We ran r2SCAN0 on Si4C3Ge [I-42m] and found that its calculated smallest direct gap is 1.621 eV.

When 2H-molybdenum(IV) telluride (uniaxial [1-100] strain of +0.75%) is calculated with HSE12s, the calculated smallest direct gap is 1.259 eV. When unstrained MoTe2 (P63/mmc) is measured, the smallest direct gap is 1.06 eV (spectroscopic ellipsometry).

We ran HISS on Th2NPO [P3m1] and found that its calculated smallest direct gap is 2.491 eV.

When Sr4GeTeI2 [P2/m] is calculated with optB88-vdW, the calculated smallest direct gap is 0.314 eV.